Computed values

pyrochlore Cd2Ta2O7 was studied in RPBE, where its calculated smallest direct gap equals 2.729 eV. Within PET-OMat-S (machine-learned potential), rhombohedral MnSe (No. 166) (pressurized to 2 GPa) is found to have a volume of 19.0 Å³/atom. As measured, MnSe (P63mc) at ambient pressure has a volume of 24.70 Å³/atom (diffraction). Within PBE, wurtzite GaAs (P63mc) (+3.6% uniaxial strain along [11-20]) is found to have a lowest optical phonon at the zone centre (negative if imaginary) of 54.03 cm⁻¹. orthorhombic Pb3HfTi2O9 (No. 65) was studied in PBEsol, where its volume equals 12.7 Å³/atom. rhombohedral ordered InP0.875As0.125 (No. 146) (-2.4% [0001] uniaxial strain) was studied in r2SCAN, where its volume equals 23.6 Å³/atom. MnFe2CoNi8 (Pmm2) (-2.4% uniaxial strain along [010]) was studied in PBE, where its volume equals 11.1 Å³/atom. Within PBE, trigonal ordered W0.5Mo0.5S0.5Te1.5 (No. 156) is found to have a calculated band gap of 0.23 eV. Within PBEsol, β-PtTi (remark: doubtful: the cell is unstable against strain in DFT) is found to have an elastic constant C11 of 166.5 GPa, an elastic constant C12 of 222.8 GPa and an elastic constant C44 of 56.96 GPa. Co2PdNiGe4 (Pm) (on the lattice of Pt2PdNiGe4) was studied in rSCAN, where its density of states within about 0.2 eV of the Fermi level equals 0.378 states/eV per atom. PbZnSe2 (R-3m) was studied in rev-vdW-DF2, where its volume equals 28.0 Å³/atom. cubic KCl (No. 225) (using the RbCl cell parameters) was studied in GW (G0W0 from LDA), where its calculated band gap equals 7.64 eV. Experiment gives unstrained KCl (NaCl structure, Fm-3m) a band gap of 8.5 eV (approximate value). Within HSE06@PBE, monoclinic ordered Ge0.5Si2.5N4 (No. 6) (ε = +3% along [010], all other strain components zero) is found to have a calculated smallest direct gap of 5.269 eV. monoclinic Mg2CdSnO4 (No. 6) (pressurized to 2 GPa) was studied in PBEsol+D3 (remark: doubtful: it relaxed to a cell whose proportions differ from the given one's by over 8%), where its hole mass (harmonic mean over directions) equals 0.414 m_e. tetragonal SiS2 was studied in GW (G0W0 from PBE), where its calculated smallest direct gap equals 4.219 eV. An ultrathin sheet of In2Te3 was studied in PBEsol, where its mean distance to the nearest neighbour equals 2.904 Å, its height between the outermost atoms equals 6.989 Å, its lattice constant a equals 4.175 Å and its mean distance from the In site to its 6 nearest neighbours equals 2.983 Å. tetragonal CoNi3Si8 (No. 123) (-1% biaxial strain parallel to (001)) was studied in PET-OMAD-S (machine-learned potential), where its energy relative to the unstrained cell equals 1.856 meV/atom and its mean in-plane stress, positive in tension equals -2.304 GPa.